DFT results

According to GGA-PBEsol, α-MnS (Fm-3m) has a volume of 15 Å³/atom. Experiment gives it a volume of 17.82 Å³/atom (diffraction). At the GGA-PBEsol level, MgY2Pd3 intermetallic (P4/mmm) shows a volume of 19 Å³/atom. According to HISS, Sc4InSeS2 (P2/m) has a volume of 20 Å³/atom. According to r²SCAN, Co3PtPd intermetallic (R3m) has a volume of 13 Å³/atom. According to r²SCAN, lithium magnesium zinc nitride (Li2MgZnN2) (R3m) has a volume of 10 Å³/atom. At the r²SCAN level, ruthenium oxide (RuO2) (C2/m) shows a volume of 11 Å³/atom. Experiment gives RuO2 (P42/mnm) a volume of 10.46 Å³/atom (diffraction). At the r2SCAN+D3(BJ) level, In2TeSe (P2/m) shows a volume of 33 Å³/atom. At the PET-MAD-S 1.6 (machine-learned potential) level, NbW2Mo3 (Cmmm) shows a volume of 16 Å³/atom. At the r²SCAN level, Zn3SSeTe (Imm2) shows a volume of 23 Å³/atom. According to HSE06+D3, In2Ga6Se7S (Cm) has a volume of 26 Å³/atom. At the GGA-PBEsol level, Mg2GeSi2O8 (C2/m) shows a volume of 11 Å³/atom. At the r²SCAN level, Ta5Al6 intermetallic (Cmmm) shows a volume of 16 Å³/atom. According to PET-OMat-S (machine-learned potential), AuAg2In2 intermetallic (Fmm2) has a volume of 21 Å³/atom. According to CHGNet 0.3.0+D3(BJ) (machine-learned potential), UO2F2 (R-3m) has a volume of 16 Å³/atom. Measurements on it find a volume of 16.03 Å³/atom (diffraction). At the r²SCAN level, Fe3PtNi4 intermetallic (P-1) shows a volume of 12 Å³/atom. According to HISS, Ta (Im-3m) has a volume of 18 Å³/atom. Experiment gives it a volume of 18.06 Å³/atom (diffraction). According to r²SCAN, gallium vanadium oxide (Ga2V2O7) (C2/m) has a volume of 12 Å³/atom. According to MACE-MPA-0 (machine-learned potential), InBiSe2 (Cm) has a volume of 31 Å³/atom. At the PET-OMat-S (machine-learned potential) level, Al7BSb8 (Imm2) shows a volume of 30 Å³/atom. According to GGA-PBEsol, CoNiCu4 intermetallic (P3m1) has a volume of 11 Å³/atom. According to GGA-PBEsol, Nb2AsP (Cm) has a volume of 16 Å³/atom. At the MACE-MPA-0 (machine-learned potential) level, TaNb3Co4 intermetallic (Pm) shows a volume of 14 Å³/atom. At the HSE level, Mg4La4ZnCd3In4 (P-43m) (remark: doubtful: the cells may be in different spin or electronic states, so their differences needn't come from the stated change) shows a volume of 26 Å³/atom. At the PET-MAD-S 1.6 (machine-learned potential) level, HfTa2Si2 (P4/mbm) shows a volume of 16 Å³/atom. At the GGA-PBEsol level, Ge2Mg2SeS2Te (Cm) shows a volume of 21 Å³/atom. According to GGA-PBEsol, BaCuSbSe3 (P2_1/m) has a volume of 26 Å³/atom. According to SevenNet-l3i5 (machine-learned potential), AgCuIn4 intermetallic (P4/mmm) has a volume of 24 Å³/atom. According to Stillinger-Weber (force field), Cd3SSeTe (Imm2) has a volume of 29 Å³/atom. At the r²SCAN level, Be2Hf (Cmmm) shows a volume of 13 Å³/atom. At the GGA-PBEsol level, titanium nickel silicide (Ti3Ni2Si4) (C2/m) shows a volume of 13 Å³/atom. According to GGA-PBEsol, ScSeS (C2/m) has a volume of 21 Å³/atom. At the r²SCAN level, GeSi3 (Cmme) shows a volume of 22 Å³/atom.